{"compound": "α-cesium lead bromide", "observed": "CsPbBr3 (Pnma): hole mass = 0.24 m_e (single crystal, angle-resolved photoelectron spectroscopy)", "method": "GLLB-SC", "hole mass (harmonic mean over directions) [m_e]": 0.199}
{"compound": "ZrS2 (zirconium disulfide)", "system": "2D sheet, at the lattice parameters of SnS2", "method": "MS2", "hole mass (harmonic mean over directions) [m_e]": 0.287}
{"compound": "Ga5N2P2As", "space_group": "C2221", "method": "DFT (PBEsol)", "remark": "doubtful: it relaxed to a cell whose proportions differ from the given one's by over 8%", "hole mass (harmonic mean over directions) [m_e]": 0.165, "energy relative to the Imm2 order [meV/atom]": -0.766}
{"compound": "PtSrH4", "space_group": "Immm", "system": "+1.12% shear deformation between [001] and [100]", "method": "DFT (r2SCAN)", "hole mass (harmonic mean over directions) [m_e]": 0.490, "energy relative to the unstrained cell [meV/atom]": 0.064, "shear stress [GPa]": 0.148}
{"compound": "SnLa2SrO6", "space_group": "R-3", "method": "DFT (LDA)", "hole mass (harmonic mean over directions) [m_e]": 1.152}
{"compound": "Al7PAs6", "space_group": "R3m", "method": "DFT (LDA)", "hole mass (harmonic mean over directions) [m_e]": 0.255}
{"compound": "VNbO5", "space_group": "Cc", "system": "+2% strain applied along the [010] axis", "method": "DFT (PBEsol)", "hole mass (harmonic mean over directions) [m_e]": 2.393, "energy relative to the unstrained cell [meV/atom]": 1.809, "uniaxial stress, positive in tension [GPa]": 2.921}
{"compound": "C16H11BrO", "space_group": "P21/c", "method": "r2SCAN+D3(BJ)", "remark": "doubtful: the cell isn't fully relaxed", "hole mass (harmonic mean over directions) [m_e]": 4.579}
{"compound": "BiSbOS2", "space_group": "Cmc21", "method": "WC", "hole mass (harmonic mean over directions) [m_e]": 0.533}
{"compound": "1T-platinum disulfide", "space_group": "P-3m1", "method": "optB88-vdW", "remark": "doubtful", "hole mass (harmonic mean over directions) [m_e]": 0.900}
{"compound": "Cs2SiH6", "space_group": "Fm-3m", "method": "DFT (r2SCAN)", "hole mass (harmonic mean over directions) [m_e]": 2.029}
{"compound": "CdAs2S4", "space_group": "R-3m", "method": "rev-vdW-DF2", "remark": "doubtful", "hole mass (harmonic mean over directions) [m_e]": 1.180}
{"compound": "CdPtVLi", "space_group": "F-43m", "method": "optB88-vdW", "remark": "doubtful: the gap is so narrow that the bands may be inverted", "hole mass (harmonic mean over directions) [m_e]": 0.200}
{"compound": "ordered PbMgS1.5Se0.5", "space_group": "R3m", "method": "DFT (PBEsol)", "hole mass (harmonic mean over directions) [m_e]": 0.307}
{"compound": "CaCdPH", "space_group": "P63mc", "method": "r2SCAN-L", "hole mass (harmonic mean over directions) [m_e]": 0.629}
{"compound": "Cd3Zn2Te5", "space_group": "R3m", "method": "WC", "hole mass (harmonic mean over directions) [m_e]": 0.178}
{"compound": "MgCl2 (magnesium chloride)", "system": "2D sheet", "method": "WC", "hole mass (harmonic mean over directions) [m_e]": 0.948}
{"compound": "C9H3Cl2NO2S", "space_group": "C2/c", "method": "HSE06+D3(BJ)", "remark": "doubtful", "hole mass (harmonic mean over directions) [m_e]": 6.768}
{"compound": "ordered In0.6Al0.4P", "space_group": "R3m", "system": "-3% (11-20) biaxial strain", "method": "DFT (LDA)", "hole mass (harmonic mean over directions) [m_e]": 0.244}
{"compound": "SiCl3", "space_group": "R-3", "system": "+1.5% shear deformation between [1-100] and [11-20]", "method": "rev-vdW-DF2", "remark": "doubtful", "hole mass (harmonic mean over directions) [m_e]": 2.383}
{"compound": "SiH8", "space_group": "I-4m2", "method": "DFT (LDA)", "hole mass (harmonic mean over directions) [m_e]": 1.299}
{"compound": "Cs3SO4H", "space_group": "P-43m", "system": "-1% strain applied along the [111] axis", "method": "DFT (PBEsol)", "hole mass (harmonic mean over directions) [m_e]": 0.498, "energy relative to the unstrained cell [meV/atom]": 0.296, "uniaxial stress, positive in tension [GPa]": -0.284}
{"compound": "ZnCd2Mg3Se6", "space_group": "P-4m2", "method": "GLLB-SC", "hole mass (harmonic mean over directions) [m_e]": 0.481}
{"compound": "Na2SiMoN4", "space_group": "I-4", "system": "at the lattice parameters of Na2GeMoN4", "method": "DFT (r2SCAN)", "remark": "doubtful", "hole mass (harmonic mean over directions) [m_e]": 1.837}